DFT results

Calculations on a neutral Bi-on-Pd antisite in SrPd4Bi2 [I4/mcm] (28-atom cell) with HSE06 yield an electronic DOS in a window of about ±0.4 eV centered on the Fermi energy of 0.398 states/eV per atom. Calculations on Mn_Cr in Sc₂CrC₂ [C2/m, no. 12] (on 1 of 6 sublattice sites) with HSE12s yield an electronic DOS in a window of about ±0.4 eV centered on the Fermi energy of 0.420 states/eV per atom. Calculations on ordered WS₁.₅Se₀.₅ [R3m, no. 160] with PET-MAD-S 1.6+D3(BJ) (machine-learned potential) yield a volume of 18.5 Å^3/atom. With rev-vdW-DF2, we obtain for Nb₂Mo₂WAl [Cm, no. 8] an electronic DOS in a window of about ±0.4 eV centered on the Fermi energy of 0.837 states/eV per atom. Calculations on a nanosheet of B₂S₂O₉ with vdW-DF3-opt2 yield a valence band maximum below the vacuum level of 9.69 eV. Calculations on NbCl2BrI [Immm] with HSE06+D3(BJ) yield a calculated width of the largest electronic gap close to EF of 1.935 eV and a calculated HOMO-LUMO energy gap ΔEHL of 1.935 eV. With r²SCAN, we obtain for a (112̄0)-oriented Zr₂PbC MAX phase surface (8.4 Å thick film) a calculated energy band gap of 0.00 eV. With r²SCAN, we obtain for VIr₈Ni₂ [P1̄, no. 2] an electronic DOS in a window of about ±0.4 eV centered on the Fermi energy of 0.946 states/eV per atom. Calculations on neutral Vac_Te (site 2 of 2) in CdZnSeTe [I2₁2₁2₁, no. 24] (32-atom supercell, referenced to the pure elements) with PBEsol yield a formation enthalpy of 2.61 eV. With HISS, we obtain for Sr_Ca (4-fold site) in Ca₅Sn₃H [Fmmm, no. 69] (on 1 of 20 sublattice sites) an electronic DOS in a window of about ±0.4 eV centered on the Fermi energy of 0.387 states/eV per atom. Calculations on a neutral W vacancy (next to 2 Mo, 1 Nb and 5 W) in NbW5Mo2 [C2/m] (24-atom cell) with HSE06 yield an electronic DOS in a window of about ±0.4 eV centered on the Fermi energy of 0.453 states/eV per atom. With PBEsol, we obtain for a (100)-oriented RhAg₂Zn₅ surface [I4/mmm, no. 139] (9.8 Å thick film) a surface energy per unit area of 1.32 J m⁻². Calculations on a (001)-oriented SrAuP surface [P2₁3, no. 198] (13.1 Å thick film) with HSE06 yield a conduction band minimum below the vacuum level of 3.44 eV. Calculations on a (001) film of ScGaAl (about 8 Å thick (on the ordered crystal's own axes)) with HSE06 yield a work function Φ of 3.36 eV. Calculations on a (101)-oriented silver tantalate surface [P4/mbm, no. 127] (9.6 Å thick film) with HSEsol yield a conduction band minimum below the vacuum level of 3.77 eV. With r²SCAN, we obtain for a (100)-oriented MgPd₈ surface [I4/mmm, no. 139] (4.1 Å thick film) an average nearest-neighbor distance of 2.663 Å, a vertical distance between the film's topmost and bottommost nuclei of 2.646 Å and a min. internuclear distance of 2.627 Å. Measurements on undoped RuAl2 (Fddd) find a band gap of 0.3 eV (polycrystal, 95% dense, Arrhenius fit of resistivity above 500 K). With HSE06, we obtain for a Bi-on-Al substitution in tetragonal RuAl₂ [No. 139] (sublattice concentration 1/18) (remark: doubtful: a hybrid seldom loses a moment, so this one has probably kept a false state from its start) a calculated width of the largest electronic gap close to EF of 0.378 eV, a calculated HOMO-LUMO energy gap ΔEHL of 0.000 eV, a total spin moment per cell of 0.000 μ_B and a maximum atom-resolved spin moment of 0.000 μ_B. With HSE06+D3(BJ), we obtain for a sheet of HfSSe [C2/m] (3 layers) a conduction band minimum below the vacuum level of 4.98 eV. With HSE06, we obtain for Mn₄FeRu₃Ni₄Ga₄ [P4̄3m, no. 215] a net magnetic moment μ of 1.40 μB/atom. Calculations on neutral Vac_Mg in MgScGa [P31m, no. 157] (27-site supercell) with HSE06 yield an electronic DOS in a window of about ±0.4 eV centered on the Fermi energy of 0.343 states/eV per atom. With HSE06, we obtain for the (001) surface of K2TlBr3 [Immm] (13.9 Å film) an average nearest-neighbor distance of 3.260 Å, a vertical distance between the film's topmost and bottommost nuclei of 11.90 Å and a min. internuclear distance of 3.200 Å. Calculations on neutral Vac_Ta in Zr₅TaSb₂ [C2/c, no. 15] (32-site supercell) with PBEsol yield an electronic DOS in a window of about ±0.4 eV centered on the Fermi energy of 0.924 states/eV per atom. Calculations on Ta₅V₂C₇ [R3̄m, no. 166] with MACE-MPA-0 (machine-learned potential) yield a bulk modulus of 339 GPa. With PET-MAD-S 1.6 (machine-learned potential), we obtain for a (110)-oriented ordered Ba₀.₅Sr₀.₂₅Ca₀.₂₅ surface [F4̄3m, no. 216] (16.6 Å thick film) a surface energy per unit area of 0.37 J m⁻².